Simulation summary

At the PBEsol level, Cd2AsI in R3m, No. 160 shows a lattice constant a of 4.480 Å, a cell parameter along the c axis of 22.54 Å, a crystallographic density Dx of 5.425 g/cm³ and a mean nearest-neighbour (NN) spacing of 2.662 Å.
At the PBEsol level, Sr2RhO4 in I4/mmm shows a lattice constant a of 3.868 Å, a cell parameter along the c axis of 12.52 Å, a crystallographic density Dx of 6.064 g/cm³ and a mean nearest-neighbour (NN) spacing of 2.097 Å. Experimentally, it has a = 3.85, c = 12.9 Å (K2NiF4 type, sample not phase-pure, X-ray diffraction).
At the PBE level, Nb4SiCN2 in C2/m, No. 12 (under biaxial strain of +4.5% in the (001) plane) shows a lattice constant a of 10.80 Å, a unit-cell edge length b of 3.233 Å, a cell parameter along the c axis of 6.616 Å, a crystallographic density Dx of 6.376 g/cm³, a mean nearest-neighbour (NN) spacing of 2.207 Å and a distance from carbon to the closest atom in its first coordination shell of 2.083 Å.
According to PBE, ZrTaCSi in R3m, No. 160 has a lattice constant a of 3.224 Å, a cell parameter along the c axis of 20.11 Å, a crystallographic density Dx of 8.592 g/cm³ and a mean nearest-neighbour (NN) spacing of 2.356 Å.
According to r2SCAN, ordered Ba0.5Sr0.5HfO3 in P4/mmm, No. 123 (-1% [110] uniaxial strain) has a lattice constant a of 4.121 Å, a cell parameter along the c axis of 8.281 Å, a crystallographic density Dx of 8.004 g/cm³, a mean nearest-neighbour (NN) spacing of 2.225 Å, a distance from hafnium to the closest atom in its first coordination shell of 2.042 Å and a longest Hf–neighbour distance in the first coordination sphere of 2.098 Å.
According to r2SCAN, ZnGaAlO4 in Imma, No. 74 (under biaxial strain of +1.5% in the (100) plane) has a lattice constant a of 5.708 Å, a unit-cell edge length b of 5.933 Å, a cell parameter along the c axis of 8.356 Å, a crystallographic density Dx of 5.307 g/cm³, a mean nearest-neighbour (NN) spacing of 1.946 Å and a distance from oxygen to the closest atom in its first coordination shell of 1.929 Å.
At the PBEsol level, PdNiSi2 in Pmn21 (+1.2% uniaxial strain along [010]) shows a lattice constant a of 3.359 Å, a unit-cell edge length b of 5.434 Å, a cell parameter along the c axis of 5.831 Å, a crystallographic density Dx of 6.905 g/cm³, a mean nearest-neighbour (NN) spacing of 2.335 Å and a distance from silicon to the closest atom in its first coordination shell of 2.332 Å.
At the PBEsol level, HfN in P63/mmc, No. 194 (under 10 GPa) shows a lattice constant a of 3.086 Å, a cell parameter along the c axis of 5.321 Å, a crystallographic density Dx of 14.57 g/cm³, a mean nearest-neighbour (NN) spacing of 2.223 Å, a distance from hafnium to the closest atom in its first coordination shell of 2.223 Å and a longest Hf–neighbour distance in the first coordination sphere of 2.223 Å. As measured, HfN (Fm-3m) at ambient pressure has a density of 13840 kg/m³.
According to rev-vdW-DF2, AlGa5N6 in Amm2, No. 38 (under 1 GPa) has a lattice constant a of 5.904 Å, a unit-cell edge length b of 3.204 Å, a cell parameter along the c axis of 16.64 Å, a crystallographic density Dx of 4.849 g/cm³, a mean nearest-neighbour (NN) spacing of 1.845 Å and a mean bond length between the Ga site and its 3 nearest neighbours of 1.855 Å.
At the r2SCAN level, Ge2Si3 in Imm2 (-0.5% uniaxial strain along [001]) shows a lattice constant a of 3.911 Å, a unit-cell edge length b of 3.913 Å, a cell parameter along the c axis of 27.46 Å, a crystallographic density Dx of 3.627 g/cm³, a mean nearest-neighbour (NN) spacing of 2.382 Å and a distance from silicon to the closest atom in its first coordination shell of 2.365 Å.
At the PBEsol level, ordered In0.5Ga0.5P in P3m1, No. 156 (under biaxial strain of -0.8% in the (0001) plane) shows a lattice constant a of 3.954 Å, a cell parameter along the c axis of 6.619 Å, a crystallographic density Dx of 4.567 g/cm³, a mean nearest-neighbour (NN) spacing of 2.398 Å, a distance from gallium to the closest atom in its first coordination shell of 2.353 Å and a longest Ga–neighbour distance in the first coordination sphere of 2.402 Å.
According to r2SCAN, Ta5NbRu6 in C2/m, No. 12 has a lattice constant a of 12.95 Å, a unit-cell edge length b of 4.313 Å, a cell parameter along the c axis of 8.064 Å, a crystallographic density Dx of 14.01 g/cm³, a mean nearest-neighbour (NN) spacing of 2.703 Å and a conventional unit cell angle β of 122.4 deg.
According to PBE, ordered Al0.75In0.25N in P-43m, No. 215 has a lattice constant a of 4.558 Å, a crystallographic density Dx of 4.416 g/cm³, a mean nearest-neighbour (NN) spacing of 1.953 Å, a distance from indium to the closest atom in its first coordination shell of 2.129 Å and a longest In–neighbour distance in the first coordination sphere of 2.129 Å.
According to PBE+U, LiPdMnF6 in P42nm has a lattice constant a of 4.762 Å and a cell parameter along the c axis of 9.943 Å.
According to PBEsol, Cd3In in Immm, No. 71 (-0.8% [100] uniaxial strain) has a lattice constant a of 2.902 Å, a unit-cell edge length b of 5.555 Å, a cell parameter along the c axis of 11.16 Å, a crystallographic density Dx of 8.346 g/cm³, a mean nearest-neighbour (NN) spacing of 2.902 Å and a distance from indium to the closest atom in its first coordination shell of 2.902 Å.
According to PBE, Si2GeO6 in C2, No. 5 (+0.75% [100] uniaxial strain) has a lattice constant a of 8.877 Å, a unit-cell edge length b of 5.000 Å, a cell parameter along the c axis of 5.566 Å, a crystallographic density Dx of 3.022 g/cm³ and a mean nearest-neighbour (NN) spacing of 1.645 Å.
At the PBEsol level, TaCo3 in R-3m (at 5 GPa) shows a lattice constant a of 5.059 Å, a cell parameter along the c axis of 18.40 Å, a crystallographic density Dx of 13.11 g/cm³, a mean nearest-neighbour (NN) spacing of 2.444 Å and a min. NN distance for Co of 2.387 Å. When TaCo3 (α, Cu3Au type, Pm-3m) at ambient pressure is measured, the density is 12.25 g/cm³ (X-ray density, metastable phase, X-ray diffraction). When TaCo3 (R-3m) at ambient pressure is measured, a = 5.186, c = 18.87 Å (diffraction).
According to r2SCAN+rVV10, ZrSn2S3Se3 in Cm has a lattice constant a of 19.57 Å, a unit-cell edge length b of 3.741 Å, a cell parameter along the c axis of 6.115 Å, a crystallographic density Dx of 4.910 g/cm³, a mean nearest-neighbour (NN) spacing of 2.604 Å and a conventional unit cell angle β of 91.17 deg.
According to r2SCAN, LiAg2Al in Fm-3m has a lattice constant a of 6.275 Å, a crystallographic density Dx of 6.713 g/cm³ and a mean nearest-neighbour (NN) spacing of 2.717 Å. Experimentally, it has a = 6.316 Å (diffraction).
At the LDA level, WMoIrAg in Pmm2 (+1.6% uniaxial strain along [100]) shows a lattice constant a of 2.781 Å, a unit-cell edge length b of 4.429 Å, a cell parameter along the c axis of 4.867 Å, a crystallographic density Dx of 16.06 g/cm³, a mean nearest-neighbour (NN) spacing of 2.732 Å and a distance from molybdenum to the closest atom in its first coordination shell of 2.727 Å.
At the rev-vdW-DF2 level, ordered GeS0.25Se0.75 in Pm, No. 6 (under 2 GPa) shows a lattice constant a of 4.237 Å, a unit-cell edge length b of 3.821 Å, a cell parameter along the c axis of 10.65 Å, a crystallographic density Dx of 5.387 g/cm³ and a mean nearest-neighbour (NN) spacing of 2.533 Å.
According to PBEsol, Mn3Fe3Sn2 in P-6m2, No. 187 has a lattice constant a of 5.393 Å, a cell parameter along the c axis of 4.187 Å, a crystallographic density Dx of 8.973 g/cm³ and a mean nearest-neighbour (NN) spacing of 2.494 Å.
According to PBEsol, Mo3O in P-31c, No. 163 has a lattice constant a of 4.974 Å, a cell parameter along the c axis of 9.732 Å, a crystallographic density Dx of 9.679 g/cm³ and a mean nearest-neighbour (NN) spacing of 2.153 Å.
According to r2SCAN, ordered CdAl1.5Ga0.5S4 in C2, No. 5 has a lattice constant a of 7.917 Å, a unit-cell edge length b of 10.15 Å, a cell parameter along the c axis of 7.916 Å, a crystallographic density Dx of 3.301 g/cm³, a mean nearest-neighbour (NN) spacing of 2.299 Å and a conventional unit cell angle β of 90.00 deg.
At the PBEsol level, cubic ScPb2TaO6 shows a lattice constant a of 8.109 Å, a crystallographic density Dx of 9.171 g/cm³ and a mean nearest-neighbour (NN) spacing of 2.168 Å. In experiments on it, a = 8.136 Å (powder X-ray diffraction).
At the r2SCAN level, HfTaMoC3 in P-3m1, No. 164 (-0.75% [11-20] uniaxial strain) shows a lattice constant a of 3.176 Å, a cell parameter along the c axis of 15.51 Å, a crystallographic density Dx of 12.10 g/cm³, a mean nearest-neighbour (NN) spacing of 2.219 Å, a distance from tantalum to the closest atom in its first coordination shell of 2.223 Å and a longest Ta–neighbour distance in the first coordination sphere of 2.236 Å.
According to PBEsol, ordered W0.75Mo0.25O3 in Pmm2, No. 25 (under biaxial strain of -1.6% in the (001) plane) has a lattice constant a of 5.216 Å, a unit-cell edge length b of 10.44 Å, a cell parameter along the c axis of 4.029 Å, a crystallographic density Dx of 6.355 g/cm³, a mean nearest-neighbour (NN) spacing of 1.803 Å and a distance from tungsten to the closest atom in its first coordination shell of 1.741 Å.
According to PBEsol, Zr2N in P42/mnm (-1.5% biaxial strain in the (001) plane) has a lattice constant a of 5.291 Å, a cell parameter along the c axis of 3.304 Å, a crystallographic density Dx of 7.054 g/cm³, a mean nearest-neighbour (NN) spacing of 2.211 Å, a distance from nitrogen to the closest atom in its first coordination shell of 2.211 Å and a longest N–neighbour distance in the first coordination sphere of 2.252 Å.
At the r2SCAN level, GeSiCSn in P3m1, No. 156 shows a lattice constant a of 3.715 Å, a cell parameter along the c axis of 6.183 Å, a crystallographic density Dx of 5.200 g/cm³ and a mean nearest-neighbour (NN) spacing of 2.102 Å.
According to PBEsol, Zr3TiN2 in Pm (-1.2% biaxial strain in the (010) plane) has a lattice constant a of 5.215 Å, a unit-cell edge length b of 3.234 Å, a cell parameter along the c axis of 10.36 Å, a crystallographic density Dx of 6.646 g/cm³, a mean nearest-neighbour (NN) spacing of 2.153 Å and a distance from titanium to the closest atom in its first coordination shell of 2.064 Å.
At the PBE level, Li2TaPO6 in P4/m, No. 83 shows a lattice constant a of 5.023 Å, a cell parameter along the c axis of 3.848 Å, a crystallographic density Dx of 5.503 g/cm³, a mean nearest-neighbour (NN) spacing of 1.887 Å, a distance from lithium to the closest atom in its first coordination shell of 2.361 Å and a longest Li–neighbour distance in the first coordination sphere of 2.512 Å.
At the LDA level, C11b NbSi2 (under biaxial strain of -0.5% in the (001) plane) shows a lattice constant a of 3.228 Å, a cell parameter along the c axis of 8.184 Å, a crystallographic density Dx of 5.807 g/cm³, a mean nearest-neighbour (NN) spacing of 2.651 Å, a distance from niobium to the closest atom in its first coordination shell of 2.667 Å and a longest Nb–neighbour distance in the first coordination sphere of 2.713 Å. Experimentally, unstrained NbSi2 (hexagonal, P6222) has a density of 5.69 g/cm³ (from X-rays).